Simulation summary

NiAs-type MnSb [P63/mmc] by PBE -> net spin moment 1.6 μB/atom [experiment: saturation moment per atom = 1.76 μB (NiAs type)]
MgCdCl4, sheet by vdW-DF -> E_vac − E_VBM 8.0 eV
cuprite Cu2O, applied [001]–[110] shear of +1.5% by PBE -> directionally averaged hole effective mass (harmonic mean) 0.446 m_e, strain energy 0.078 meV per atom, shear stress σ_s 0.115 GPa [experiment: unstrained Cu2O (cuprite, Pn-3m): hole mass = 0.58 m_e]
V3NiP4O16 [Pm, monoclinic] by PBE+U -> formation energy from the elements -2.5 eV per atom
Fe2Co3PdNi2 [Pmm2, orthorhombic] by PBE -> lattice parameter along the a axis 3.616 Å, b lattice parameter 3.644 Å, c 7.110 Å, calculated density 9.079 g/cm^3, average nearest-neighbour interatomic distance 2.500 Å, minimum distance from Co to its nearest neighbors 2.474 Å
CoAgAl2 [P4/mmm, tetragonal], uniaxial [001] strain of +2%, laterally clamped by PBEsol -> average nearest-neighbour interatomic distance 2.555 Å, minimum distance from Ag to its nearest neighbors 2.846 Å, longest center-to-vertex distance in the Ag coordination polyhedron 2.851 Å
Hg2AsCl [P3m1, trigonal] by PBE+D3(BJ) (remark: without LO-TO splitting) -> highest optical phonon frequency at Γ 185 cm^-1
SnPb2Ge3 [I-4m2, tetragonal], ε_biax = +0.75% in the (001) plane by PET-MAD-S 1.6 (machine-learned potential) -> strain energy 0.626 meV per atom, average in-plane stress (tensile positive) 0.426 GPa
ZrSiC2 [P3m1, trigonal] by PBEsol -> cell volume per atom 13 Å3/atom
Li3N [P6/mmm, hexagonal] by PET-OMAD-S+D3(BJ) (machine-learned potential) -> cell volume per atom 10 Å3/atom [experiment: volume = 11.36 Å³/atom (diffraction)]
Ni4Al3In [Im-3m, cubic] by PBEsol -> cell volume per atom 13 Å3/atom
TiZr2VSi4 [Pmm2, orthorhombic] by PET-OMat-S (machine-learned potential) -> formation energy from the elements -0.4 eV per atom